Computed values

RPBE on rescaled PBEsol geometries run on wolfram (210) in #229, vicinal to (110), no surface reconstruction (remark: not checked against measurements) finished: work function = 4.15 eV; vs experiment: work function 4.38 eV ((210) face)